We ran HSE06@PBE on Ga3LuO6 (space group Cm) and found that its theoretical E_g (direct) is 4.087 eV.
We ran HSE06@PBE on InGa7Se8 (space group P3m1) and found that its theoretical E_g (direct) is 1.520 eV.
When SnMgS2 (space group P4/nmm) (pressurized to 2 GPa) is calculated with HSEsol, the theoretical E_g (direct) is 1.759 eV.
When SnMgN2 (space group I-42d) is calculated with HSE06@PBE, the theoretical E_g (direct) is 1.971 eV. In the lab, SnMgN2 (alloy, Fm-3m) shows a band gap of 2.3 eV.
When a two-dimensional (2D) nanosheet of GeS is calculated with HSE06 hybrid DFT, the theoretical E_g (direct) is 1.941 eV.
We ran WC on Al3Ga2InAs6 (space group Cm) (-1.5% biaxial strain in (001), no Poisson relaxation) and found that its theoretical E_g (direct) is 0.821 eV.
When rock-salt RbCl (pressurized to 3 GPa) is calculated with GW (G₀W₀@LDA), the theoretical E_g (direct) is 8.088 eV. When RbCl (NaCl structure, Fm-3m) at ambient pressure is measured, the band gap is 8.5 eV.
When Sr3Zr2SnO9 (space group P4/mmm) is calculated with r2SCAN meta-GGA, the theoretical E_g (direct) is 4.035 eV.
When Sn5S8Se2 (space group P-3m1) (P-3m1 configuration, 20% heteroatomic pairs) is calculated with HSE06@PBE, the theoretical E_g (direct) is 1.956 eV.
We ran DFT (PBEsol) on WS2 (space group P6_3/mmc) and found that its theoretical E_g (direct) is 1.815 eV. Experimentally, it has a smallest direct gap of 1.97 eV (spectroscopic ellipsometry).
We ran HSE06@PBE on ZrSi2O6 (space group C222) (pressurized to 4 GPa) and found that its theoretical E_g (direct) is 7.074 eV.
When Hf2N2S (space group P-3m1) is calculated with DFT (PBEsol), the theoretical E_g (direct) is 1.873 eV.
We ran PBE0@PBE on rock-salt PbTe (space group Fm-3m) (+1% biaxial strain in the (001) plane) and found that its theoretical E_g (direct) is 1.634 eV. Experiment gives unstrained PbTe (rocksalt, Fm-3m) a smallest direct gap of 0.32 eV (300 K).
When InSc2YN4 (space group R3m) is calculated with PBE+D2, the theoretical E_g (direct) is 1.587 eV.
When BaFCl (space group P4/nmm) is calculated with HSE06@PBE, the theoretical E_g (direct) is 6.814 eV.
When Zn2SnSiO6 (space group R3) is calculated with PBE0@PBE, the theoretical E_g (direct) is 5.107 eV.
We ran HSEsol on ZrSiO4 (space group P2) and found that its theoretical E_g (direct) is 6.469 eV.
We ran HSE06@PBE on InAl3N4 (space group Cm) (+1% uniaxial strain along [001]) and found that its theoretical E_g (direct) is 3.434 eV.
We ran WC on NbBiO4 (space group Pnna) (shear strain of +4.5% between the [100] and [010] directions) and found that its theoretical E_g (direct) is 2.995 eV. Experimentally, unstrained NbBiO4 (P-1) has a band gap of 3.36 eV (powder, diffuse reflectance).
We ran HSEsol on NbN (space group I4_1md) and found that its theoretical E_g (direct) is 1.274 eV.
When SiSn (space group Cm) is calculated with r2SCAN meta-GGA (remark: doubtful: the gap is so narrow that the bands may be crossed or inverted), the theoretical E_g (direct) is 0.319 eV.
When cubic SnBaO3 is calculated with PBE0@PBE, the theoretical E_g (direct) is 3.760 eV. Experimentally, it has a smallest direct gap of 3.57 eV (cubic perovskite, single crystal, 300 K, STEM-EELS).
We ran HSE06@PBE on ZrMo2O8 (space group C2/c) (+2% uniaxial strain along [100]) and found that its theoretical E_g (direct) is 4.684 eV.
We ran HSE06@PBE on NbTaLi2O6 (space group P4/m) and found that its theoretical E_g (direct) is 4.227 eV.